DFT results

According to rev-vdW-DF2, rhombohedral Zn4SnSe4Te (R3m) has an atomic volume of 21.4 Å³/atom.
At the DFT (PBEsol) level, trigonal NbScN2 (P-3m1) shows an E_f of -1.70 eV per atom.
According to DFT (PBEsol), rhombohedral Sc2CdCs4Cl12 (R-3m) (+3.38% [11-20]/[1-100] shear strain) has an energy relative to the unstrained structure of 1.246 meV atom⁻¹ and a shearing stress of 0.408 GPa.
At the LAK level, Fe2PtPdNi4 (Pmm2) shows a magnetization M of 1.31 μB/atom.
According to DFT (PBEsol), orthorhombic V10SrO15 (Cmce) (+2% [010] uniaxial strain) has a unit cell dimension a of 11.33 Å, a lattice parameter b of 9.720 Å, a length of lattice vector c of 9.233 Å, a density ρ of 5.468 g/cm^3, an average nearest-neighbor distance ⟨d_NN⟩ of 1.958 Å and a minimum distance from O to its nearest neighbors of 1.878 Å. In experiments on V10SrO15 (Cmce), a = 11.574, b = 9.915, c = 9.324 Å (diffraction, on the paper's own axes).
At the rev-vdW-DF2 level, orthorhombic NbGaF8 (Amm2) (fixed InNbF8 cell) shows a photon energy at which the absorption coefficient reaches 10 μm⁻¹ of 4.782 eV, a reflectivity R(λ = 589 nm) of 7.410 %, a n(589 nm) of 1.748, a 589 nm extinction coefficient of 0.000, a n(193 nm) of 1.886 and a 193 nm extinction coefficient of 0.840.
At the PET-OMAD-S (machine-learned potential) level, In2PAs (Pm) (+1% biaxial strain in the (100) plane) shows an energy relative to the unstrained structure of 1.804 meV atom⁻¹ and a mean in-plane stress (negative in compression) of 1.061 GPa.
At the rev-vdW-DF2 level, orthorhombic GaSCl (Amm2) shows an electron effective mass of 0.30 m_0.
At the DFT (PBEsol) level, trigonal FeOsBaO6 (P312) (remark: doubtful) shows a magnetization M of 0.00 μB/atom.
At the DFT (r2SCAN) level, ZnSiO3 (Pnma) shows an E_f of -2.29 eV per atom. Measurements on ZnSiO3 (phase not stated) find a formation enthalpy of -294.6 kcal/mol, or -2.555 eV/atom (298 K).
At the DFT (PBEsol) level, hexagonal Al3Ga2PdHg3 (P-62m) shows an atomic volume of 18.6 Å³/atom.
At the DFT (r2SCAN) level, trigonal BiCoRbCl6 (P312) (AFM stacking of FM (0001) layers) shows an atomic volume of 31.4 Å³/atom.
According to DFT (PBEsol), trigonal FeBaSO6 (P312) has an atomic volume of 12.4 Å³/atom.
According to OFR2, monoclinic Nb3Bi4LiO14 (C2/c) (remark: doubtful: it includes the strain energy of another functional's geometry) has an E_f of -2.12 eV per atom.
At the DFT (PBEsol) level, tetragonal Al4AgCo3 (P4/mmm) (6 GPa) shows a density of states within about 0.2 eV of the Fermi energy of 0.473 states/eV per atom.
At the DFT (r2SCAN) level, tetragonal Sn2MoNb5 (P-4m2) (-2% equibiaxial strain in (001)) shows an ε_⊥ (normal to the (001) plane) of 1.425 %.
At the SCAN0 level, orthorhombic ZnMg3CsPAs2 (Pmm2) (-0.5% equibiaxial strain in (010)) shows a photon energy at which the absorption coefficient reaches 10 μm⁻¹ of 3.704 eV, a reflectivity R(λ = 589 nm) of 20.84 %, a n(589 nm) of 2.680, a 589 nm extinction coefficient of 0.000, a n(193 nm) of 1.995 and a 193 nm extinction coefficient of 2.504.
According to MACE-MPA-0+D3(BJ) (machine-learned potential), tetragonal CrCs4Te4 (I-42m) has an atomic volume of 47.5 Å³/atom.
According to DFT (PBEsol), rhombohedral NaSbTe2 (R3m) (remark: without LO-TO splitting) has a maximum zone-center phonon frequency (no LO-TO splitting) of 168 cm⁻¹.
According to DFT (r2SCAN), monoclinic Ta3V2Si4 (P21/c) has an E_f of -0.57 eV per atom.
According to DFT (PBEsol), In9GaPb2 (P4/mmm) (+1% biaxial strain in the (010) plane) has an atomic volume of 26.3 Å³/atom.
At the SevenNet-0 (machine-learned potential) level, cubic Cd7Ru3 (Im-3m) shows an atomic volume of 21.6 Å³/atom.
At the r2SCAN+D3(BJ) level, orthorhombic osmium tetrachloride (Cmmm) (+1% equibiaxial strain in (001)) shows a max. atomic spin moment m_s of 1.423 Bohr magnetons, an energy relative to the unstrained structure of 0.118 meV atom⁻¹ and a mean in-plane stress (negative in compression) of 0.321 GPa.
According to hybrid DFT (HSE06), tetragonal CdSiN2 (I-42d) has a unit cell dimension a of 4.795 Å, a length of lattice vector c of 8.178 Å, a density ρ of 5.954 g/cm^3, an average nearest-neighbor distance ⟨d_NN⟩ of 1.879 Å, a minimum distance from Cd to its nearest neighbors of 2.278 Å and a d_max from Cd to its first coordination shell of 2.278 Å.
At the DFT (LDA) level, cubic CrFeSr2Se6 (Fm-3m) shows a magnetization M of 0.58 μB/atom.
At the HSE06+D3 level, orthorhombic germyl chloride (Cmc21) shows an electron effective mass of 0.57 m_0.
According to DFT (r2SCAN), Co2Pt3 (R-3m) has an atomic volume of 13.9 Å³/atom.
According to DFT (PBEsol), TlInCuCl2Br2 (I4mm) has an atomic volume of 25.2 Å³/atom.
At the DFT (r2SCAN) level, trigonal ZrVCrN3 (P3m1) (+0.75% equibiaxial strain in (0001)) (remark: doubtful) shows an atomic volume of 10.2 Å³/atom.
At the DFT (r2SCAN) level, Fe3Ir3Co8 (Cmmm) (+1.5% uniaxial strain along [010]) shows a density of states within about 0.4 eV of the Fermi energy of 0.722 states/eV per atom, a spin polarization ratio near the Fermi energy of -46.30 % and a max. atomic spin moment m_s of 3.130 Bohr magnetons.
At the v2-sregTM level, cubic VLuF6 (Fm-3m) shows a magnetization M of 0.25 μB/atom.
According to DFT (LDA), Al3BAs3Sb (Amm2) (on the lattice of Al3BP3Sb) has a calculated band gap E_g of 0.60 eV.